## LiCN in Cc, at 0.5 GPa
HSE06 results
calculated electronic band gap: 6.68 eV

## tetragonal Fe₃GaIn₂ in No. 123
MACE-MPA-0 (machine-learned potential) results
enthalpy of formation: 0.18 eV atom⁻¹

## CrMn2 in Fd-3m, on the lattice of WMn2
PBEsol results
net magnetic moment μ: 0.00 μB per atom

## orthorhombic Ce₂Cu₂Cd in No. 71
PET-OMat-S (machine-learned potential) results
lowest q = 0 optical phonon frequency ν_opt (minus sign if imaginary): 73.04 cm⁻¹

## tetragonal NICl₆ in No. 113
rev-vdW-DF2 results
calculated electronic band gap: 1.30 eV

## triclinic Nb₂AgO₆ in No. 2
PET-OMat-S (machine-learned potential) results
compression modulus: 97 GPa

## weberite-type Ag₂Te₂O₇, -1.5% biaxial strain in the (001) plane
r2SCAN results
cell volume per atom: 12.7 Å³/atom

## orthorhombic MnCoSn in No. 63
PBEsol results
enthalpy of formation: 0.02 eV atom⁻¹

## rhombohedral Au₂CuSn in No. 160
SevenNet-0 (machine-learned potential) results
enthalpy of formation: -0.05 eV atom⁻¹

## Pt3Cu4 in R3m
r2SCAN results
average DOS within approximately ±0.2 eV of the Fermi level: 0.451 states/eV per atom

## tetragonal Sr₄Zr₃O₁₀ in No. 139, +1% uniaxial strain along [100]
SevenNet-l3i5+D3(BJ) (machine-learned potential) results
strain energy: 1.216 meV/atom
σ (uniaxial, tension positive): 2.562 GPa

## monoclinic Ca₂Sb₂O₇ in No. 4
HLE17 results
electron effective mass: 0.69 m0

## cubic RbCdCl3 in Pm-3m
MACE-MPA-0 (machine-learned potential) results
longitudinal wave speed cL in a polycrystal: 3.415 km s⁻¹
transverse sound velocity vt of the polycrystalline aggregate: 1.786 km s⁻¹
θD from elastic constants: 192.1 K

## CrIn12 in Im-3
LDA results
remark: not the ground state
net magnetic moment μ: 0.27 μB per atom

## tetragonal ZrIr₆Al in No. 123, -1% uniaxial strain along [001]
PET-MAD-S 1.6 (machine-learned potential) results
strain energy: 1.210 meV/atom
σ (uniaxial, tension positive): -2.567 GPa

## tetragonal MgZn₂O₃ in No. 119, +2% biaxial strain in the (110) plane
GW (G0W0 from PBEsol) results
calculated Eg (direct): 2.859 eV
observed: MgZn2O3 (alloy, P63mc): band gap = 3.99 eV (film, optical transmission)